Computed values

B2NP in P3m1, trigonal; GGA-PBEsol; formation energy per atom: -0.34 eV/atom
ordered Cd0.6Zn0.4S in Cm, monoclinic, (010) facet, d_slab = 5.9 Å; PET-OMat-S (machine-learned potential); surface energy: 0.38 J/m2
potassium tetrachloridoferrate(III) (KFeCl4) in P2_1/c, monoclinic, neutral oxygen interstitial, calculated in a cell of 24 atoms; DFT-LDA; M_tot per cell: 20 μB; maximum local spin moment: 3.769 μB
AlGa2In3N6 in Cm, monoclinic, mercury atom occupying a gallium lattice site (site 1 of 2), site fraction 1/6; GGA-PBEsol (remark: doubtful); M_tot per cell: 0.170 μB; maximum local spin moment: 0.033 μB
Na4SiGeO6 in Cm; MACE-MPA-0 (machine-learned potential); transverse wave speed cT in a polycrystalline solid: 3.271 km s⁻¹; Debye temperature from elastic constants: 450.9 K
GaNbO4 in I-4m2, (100) surface, 7.6 Å film; r²SCAN; ionization potential (IP): 7.44 eV
FeSe in P4/nmm, sheet, 3 layers; GGA-PBEsol (remark: doubtful); near-Fermi-level density of states (DOS, window half-width ≈ 0.2 eV): 0.742 states/eV per atom
BiSb3Se3Te3 in Cm, monoclinic, 2D sheet, 2 ML; PBE+D3(BJ); cleavage energy: 0.43 J/m2
Pb in Fm-3m, (001) surface, 9.8 Å film; GGA-PBEsol; mean NN distance: 3.364 angstrom; slab thickness between the outermost nuclei: 7.254 angstrom; minimum nearest-neighbour distance: 3.364 angstrom
rhombohedral Bi in R-3m, (11-20) surface, 9.2 Å film; DFT-LDA (remark: doubtful); near-Fermi-level density of states (DOS, window half-width ≈ 0.2 eV): 0.245 states/eV per atom
ordered Al0.5Ga0.5N in P3m1, trigonal, neutral nitrogen on the aluminum site, 36-atom cell, chemical potentials of the pure elements; DFT-LDA; energy of formation: 9.14 eV
TiGeO4 in Pnc2, orthorhombic, aluminum atom occupying a titanium lattice site, site fraction 1/4; SevenNet-l3i5 (machine-learned potential); energy of substitution: 2.03 eV
1T-titanium(IV) telluride, 2D sheet, 2 ML; PBE+D3(BJ); cleavage energy: 0.67 J/m2
Ga3P2As in I-4m2, tetragonal, neutral vacancy on the gallium sublattice (next to 4 P), 30-atom cell, chemical potentials of the pure elements; PET-OMat-S (machine-learned potential); energy of formation: 4.04 eV
Mg2Cd2S3Te in Pm, monoclinic; r²SCAN; calculated energy gap: 1.68 eV
NiIrTi2Si2 in Pmn2_1, orthorhombic, (100) facet, d_slab = 7.4 Å; DFT-LDA; near-Fermi-level density of states (DOS, window half-width ≈ 0.2 eV): 0.858 states/eV per atom
MgCu2-type Zn2Zr, neutral hydrogen interstitial, calculated in a cell of 24 atoms; GGA-PBE; maximum atomic displacement in the host lattice: 0.098 angstrom
WSe2 in P63/mmc, neutral Se vacancy, under -4.5% of biaxial strain in the (0001) plane, 24-atom cell, Se-rich; PBE+D3(BJ); energy of formation: 2.40 eV
Sn3HfO8 in C222, orthorhombic, nitrogen atom occupying an oxygen lattice site (site 3 of 3), doped with 12.5% nitrogen; r²SCAN; cell parameter a: 5.687 angstrom; b lattice parameter: 10.38 angstrom; lattice parameter c: 5.685 angstrom; average nearest-neighbor distance at the 3-coordinate dopant site: 2.126 angstrom; atomic volume change ΔΩ/Ω0: 1.733 %
NiCoGe2 in Pmn2_1, orthorhombic, (010) facet, d_slab = 10.5 Å; CHGNet 0.3.0 (machine-learned potential); surface energy: 1.30 J/m2
PtTiSi2 in Pmn2_1, orthorhombic, (100) facet, d_slab = 8.1 Å; GGA-PBE; electron work function: 4.39 eV
orthorhombic germanium monoselenide, 2D sheet, number of layers: 1; GGA-PBEsol; ionization potential (IP): 4.55 eV; vs lab value: GeSe (orthorhombic layered, Pnma): ionisation energy = 5.48 eV (XPS)
Al6TaTi in P4/mmm, tetragonal, niobium atom occupying a tantalum lattice site, site fraction 1/4; LAK; near-Fermi-level density of states (DOS, window half-width ≈ 0.4 eV): 0.283 states/eV per atom
Mg3Se2S in Cmc2_1, orthorhombic, (010) facet, d_slab = 3.6 Å; PET-OMat-S (machine-learned potential); surface energy: 0.35 J/m2
InAl7Sb7As in Cm, monoclinic; LAK; calculated energy gap: 1.61 eV
fluorite cadmium(II) fluoride, (111) facet, d_slab = 15.8 Å; r²SCAN; ionization potential (IP): 8.60 eV; vs lab value: CdF2 (Fm-3m): ionisation energy = 11.7 eV (photoemission threshold, Ar-sputtered and annealed surface, UPS)
NbTaCN in P6_3mc, hexagonal, biaxially strained by -0.8% in the (0001) plane; SCAN (remark: doubtful: the average over energy may be far from the value at the Fermi level itself, and can even change the other way); near-Fermi-level density of states (DOS, window half-width ≈ 0.4 eV): 0.281 states/eV per atom
Sn2Si7C in P1, triclinic, neutral vacancy on the silicon sublattice (site 1 of 7), calculated in a cell of 30 atoms; RPBE; calculated ε(lowest unoccupied) − ε(highest occupied): 0.000 eV
vanadium(IV) sulfide (VS2), neutral vacancy on the vanadium sublattice in a sheet, 36-atom supercell, V-rich conditions; GGA-PBEsol; energy of formation: 4.95 eV
InGaN2 in P-4m2; SevenNet-l3i5 (machine-learned potential); Debye temperature from elastic constants: 445.2 K
Ni4CuAl5 in C2/m, monoclinic; GGA-PBE; V/N: 13.2 Å^3/atom
HfTiC2 in R-3m, (10-10) surface, 5.5 Å film; r²SCAN (remark: doubtful: it includes the strain energy of another functional's geometry); surface energy: 4.13 J/m2